{"compound": "wilkmanite (Ni3Se4)", "space_group": "C2/m", "method": "HSE06", "atomic volume [Å^3/atom]": 16.4, "experimental value": "volume = 16.79 Å³/atom (diffraction)"}
{"compound": "CsPF4", "space_group": "C2, monoclinic", "method": "r²SCAN", "atomic volume [Å^3/atom]": 20.6}
{"compound": "CrZrSe4", "space_group": "P2/m, monoclinic", "method": "r2SCAN+rVV10", "atomic volume [Å^3/atom]": 22.8}
{"compound": "Rb2GeClBr5", "space_group": "I4mm, tetragonal", "system": "+1.6% (001) biaxial strain", "method": "PBEsol", "atomic volume [Å^3/atom]": 31.3}
{"compound": "CdSn3S4", "space_group": "Pm-3m, cubic", "system": "-0.8% (001) biaxial strain", "method": "MACE-MPA-0 (machine-learned potential)", "atomic volume [Å^3/atom]": 23.8}
{"compound": "DyCuNiGe2", "space_group": "I-4m2", "system": "-4.5% uniaxial strain along [100]", "method": "MACE-MPA-0 (machine-learned potential)", "atomic volume [Å^3/atom]": 16.3}
{"compound": "BiPbSe2F", "space_group": "P4/nmm, tetragonal", "method": "WC", "atomic volume [Å^3/atom]": 24.4}
{"compound": "Y2Si2O7", "space_group": "P21/m", "system": "-0.5% biaxial strain in the (010) plane", "method": "r²SCAN", "atomic volume [Å^3/atom]": 12.8, "experimental value": "unstrained Y2Si2O7 (P21/m): volume = 12.79 Å³/atom (diffraction)"}
{"compound": "Ag3Rb2KO6", "space_group": "C2/m, monoclinic", "system": "C2/m ordering, 33% unlike pairs", "method": "r²SCAN", "atomic volume [Å^3/atom]": 16.8}
{"compound": "ReCs3O4", "space_group": "I-42m, tetragonal", "method": "HSE06", "atomic volume [Å^3/atom]": 24.6}
{"compound": "Pd2CuIn", "space_group": "P4/mmm", "system": "-2% biaxial strain in the (110) plane", "method": "PBEsol", "atomic volume [Å^3/atom]": 14.7}
{"compound": "C3H3N7S3", "space_group": "P-1, triclinic", "system": "at 1.5 GPa", "method": "r2SCAN+D3(BJ)", "remark": "doubtful: the cell isn't fully relaxed", "atomic volume [Å^3/atom]": 12.4}
{"compound": "Zr5HfC3N3", "space_group": "Cm, monoclinic", "method": "PBEsol", "atomic volume [Å^3/atom]": 12.2}
{"compound": "GaIn2Zn2Ge", "space_group": "P-1, triclinic", "system": "P-1 ordering, 67% unlike pairs", "method": "PBEsol", "atomic volume [Å^3/atom]": 19.5}
{"compound": "SnIn3Ag8", "space_group": "R3m, rhombohedral", "system": "uniaxial strain ε = +3% along [0001]", "method": "HSE06", "atomic volume [Å^3/atom]": 20.8}
{"compound": "Cu4P2BrCl", "space_group": "I-4, tetragonal", "method": "MACE-MPA-0 (machine-learned potential)", "atomic volume [Å^3/atom]": 20.5}
{"compound": "Ti5Al11", "space_group": "P4mm", "method": "PET-OMAD-S (machine-learned potential)", "atomic volume [Å^3/atom]": 15.5}
{"compound": "RuMn5", "space_group": "Amm2, orthorhombic", "method": "r²SCAN", "atomic volume [Å^3/atom]": 11.0}
{"compound": "Sn4CdPbS6", "space_group": "P2/m, monoclinic", "system": "at 6 GPa", "method": "r²SCAN", "atomic volume [Å^3/atom]": 22.3}
{"compound": "WTaSi2C4", "space_group": "P3m1, trigonal", "method": "r²SCAN", "atomic volume [Å^3/atom]": 11.9}
{"compound": "W7Al", "space_group": "P4/mmm, tetragonal", "method": "GFN1-xTB (tight binding)", "atomic volume [Å^3/atom]": 16.6}
{"compound": "kyanite (Al2SiO5)", "space_group": "P-1, triclinic", "system": "uniaxial strain ε = +1.5% along [010]", "method": "PBEsol", "atomic volume [Å^3/atom]": 9.3, "experimental value": "unstrained Al2SiO5 (P-1): volume = 9.17 Å³/atom (298 K, diffraction)"}
{"compound": "Al4CoU", "space_group": "P-62m, hexagonal", "system": "uniaxial strain ε = +2% along [0001]", "method": "MACE-MPA-0 (machine-learned potential)", "atomic volume [Å^3/atom]": 16.6, "experimental value": "unstrained Al4CoU (P-62m): volume = 16.61 Å³/atom (293 K, diffraction)"}
{"compound": "MnCo3", "space_group": "P-6m2, hexagonal", "method": "LDA", "remark": "doubtful", "atomic volume [Å^3/atom]": 9.8}
{"compound": "MoY3O6", "space_group": "R-3, rhombohedral", "system": "+1% (10-10) biaxial strain", "method": "PBEsol", "remark": "doubtful: a missing or small moment may come from starting with too little spin, or none", "atomic volume [Å^3/atom]": 13.0}
{"compound": "B2 PdTi", "method": "LDA", "atomic volume [Å^3/atom]": 14.9, "experimental value": "volume = 16.08 Å³/atom (diffraction)"}
{"compound": "elemental silver (Ag)", "system": "+1.5% (111) biaxial strain", "method": "PBEsol+D3(BJ)", "remark": "doubtful: the k-mesh, or the interpolation on it, may be too coarse", "atomic volume [Å^3/atom]": 16.2, "experimental value": "unstrained Ag (Fm-3m): volume = 17.06 Å³/atom (diffraction)"}
{"compound": "Al2Ni3LiHf2", "space_group": "P3m1, trigonal", "method": "MACE-MPA-0 (machine-learned potential)", "atomic volume [Å^3/atom]": 14.7}
{"compound": "InCoZrMg", "space_group": "F-43m, cubic", "method": "r2SCAN+rVV10", "atomic volume [Å^3/atom]": 16.8}
{"compound": "NiGa2O4", "space_group": "Imma", "method": "MACE-MPA-0 (machine-learned potential)", "atomic volume [Å^3/atom]": 10.5}
{"compound": "Al2TiLa3O9", "space_group": "P-3m1, trigonal", "system": "-1.5% (11-20) biaxial strain", "method": "MACE-MPA-0 (machine-learned potential)", "atomic volume [Å^3/atom]": 11.3}
{"compound": "W2TiS2Se4", "space_group": "P3m1, trigonal", "method": "r2SCAN+D3(BJ)", "atomic volume [Å^3/atom]": 20.6}